| compound | symmetry | system | theory | remark | result | experiment |
|---|---|---|---|---|---|---|
| In2BiLaO6 | Pmn21, orthorhombic | +1% biaxial strain in the (010) plane | HSE06 | - | calculated minimum vertical band gap 4.065 eV; median optical excitation energy 7.829 eV | - |
| zinc silicate-V | Imma, orthorhombic | -3% biaxial strain in the (001) plane | HLE16 | - | calculated minimum vertical band gap 4.125 eV | unstrained Zn2SiO4 (willemite, R-3): band gap = 5.4 eV |
| BiSBr | P3m1 | - | HSEsol | - | calculated minimum vertical band gap 2.295 eV | BiSBr (Pnma): smallest direct gap = 2.03 eV (film, photothermal deflection spectroscopy) |
| RhLuLiSb | F-43m, cubic | on the lattice of LiScRhSb | LDA | - | calculated minimum vertical band gap 1.154 eV | - |
| α-Al4SiC4 | - | - | HSE06 | - | calculated minimum vertical band gap 2.712 eV; hole conductivity effective mass (directional harmonic mean) 1.013 mₑ | smallest direct gap = 3.2 eV (hexagonal wurtzite-type Al4SiC4, phase modulated spectroscopic ellipsometry) |
| AgBC4PN3 | R3m, rhombohedral | +1.2% uniaxial strain along [11-20] | PBE0-1/3 | - | calculated minimum vertical band gap 6.583 eV | - |
| LaSO | Cmce | - | GW (G₀W₀@r²SCAN) | - | calculated minimum vertical band gap 3.855 eV | - |
| monosilane | C2/c, monoclinic | at 8 GPa | HSE06+D3 | - | calculated minimum vertical band gap 6.202 eV; median optical excitation energy 9.411 eV | - |
| SnZnAg2S3Te | Cm, monoclinic | +1.5% shear strain between [100] and [010] | HSE06 | - | calculated minimum vertical band gap 0.962 eV; E_strained − E_unstrained 0.264 meV atom⁻¹; shear stress τ 0.136 GPa | - |
| TiZrSe2S2 | P2/m, monoclinic | -0.75% biaxial strain in the (100) plane | HSE06+D3 | - | calculated minimum vertical band gap 0.776 eV; E_strained − E_unstrained 1.504 meV atom⁻¹; average in-plane normal stress (+ tensile, − compressive) -1.224 GPa | - |
| GaPb2BaO4F | I4/mcm, tetragonal | - | PBEsol | - | calculated minimum vertical band gap 1.944 eV | - |
| SnCuLu3Se7 | P63, hexagonal | - | TM | - | calculated minimum vertical band gap 1.109 eV | - |
| MgPbSrH6 | P3m1, trigonal | +1.2% shear strain between [0001] and [1-100] | SCAN0 | - | calculated minimum vertical band gap 3.917 eV; median optical excitation energy 6.224 eV | - |
| Pb5SSe4 | C2/m, monoclinic | -1% biaxial strain in the (001) plane | MS0 | - | calculated minimum vertical band gap 0.484 eV | - |
| C4H6N6O3 | C2/c, monoclinic | +2.4% biaxial strain in the (001) plane | vdW-DF-C09 | - | calculated minimum vertical band gap 2.385 eV | - |
| rhombohedral tungsten disulphide | - | - | r²SCAN+rVV10 | - | calculated minimum vertical band gap 1.968 eV | smallest direct gap = 2.06 eV (3R, 77 K, A exciton transition energy, exciton binding not added) |
| TaLaN2O | P3221, trigonal | - | HSEsol | - | calculated minimum vertical band gap 2.332 eV; hole conductivity effective mass (directional harmonic mean) 1.026 mₑ; median optical excitation energy 6.035 eV | TaLaN2O (alloy, Imma): band gap = 2.0 eV (optical measurement) |
| Sr3Ti2O7 | Imm2 | on the lattice of Ca3Ti2O7 | HSE06 | - | calculated minimum vertical band gap 3.718 eV | - |
| HfBi2PbO6 | R3, rhombohedral | - | HSE06 | - | calculated minimum vertical band gap 3.574 eV | - |
| Pb2SeTe | - | free-standing 2D crystal, on the lattice of Sn2SeTe | GW (G₀W₀@r²SCAN) | - | calculated minimum vertical band gap 1.658 eV | - |
| AlIn2Se3 | P1 | +1.2% uniaxial strain along [010] | PBEsol+D3 | - | calculated minimum vertical band gap 0.817 eV | - |
| Cd2K3F7 | I4/mmm, tetragonal | on the lattice of K3Zn2F7 | HSE06 | - | calculated minimum vertical band gap 7.113 eV; median optical excitation energy 17.63 eV | - |
| monoclinic manganese metagermanate | - | spins alternating (001) planes | B1WC | - | calculated minimum vertical band gap 2.305 eV; maximum spin magnetic moment on a single atom 4.549 μB | MnGeO3 (C2/c): ordered moment = 4.29 μB (for Mn, 4 K, neutron powder diffraction) |
| GaBN2 | P-6m2, hexagonal | at 4 GPa | TASK | - | calculated minimum vertical band gap 2.834 eV | - |
| vacancy-ordered double perovskite cesium hexabromotellurate | - | +1.5% uniaxial strain along [001] | HSE06 | - | calculated minimum vertical band gap 3.034 eV | - |
| HgMgS2 | C2/c, monoclinic | - | HSE06 | - | calculated minimum vertical band gap 3.067 eV | - |
| Zn2Si2P3Sb | C2, monoclinic | on the lattice of Zn2Si2P3As | r²SCAN+D3(BJ)+SOC | - | calculated minimum vertical band gap 0.981 eV | - |
| Pd2KCs3H4 | Amm2, orthorhombic | - | HSE06 | - | calculated minimum vertical band gap 1.798 eV | - |
| Hg2Pb2SeTe3 | P-4m2, tetragonal | - | r2SCAN | - | calculated minimum vertical band gap 0.884 eV | - |
| Zn2SnMgO4 | P2/m, monoclinic | - | LDA | - | calculated minimum vertical band gap 1.477 eV | - |
| Hg3ZnSTe3 | R3m | +5.4% shear strain between [11-20] and [0001] | GW (G₀W₀@r²SCAN) | doubtful: the cell may not be fully relaxed | calculated minimum vertical band gap 0.382 eV | - |
| C10H6Br2N2O4 | P-1, triclinic | at 1 GPa | r²SCAN+D3(BJ) | - | calculated minimum vertical band gap 1.569 eV | - |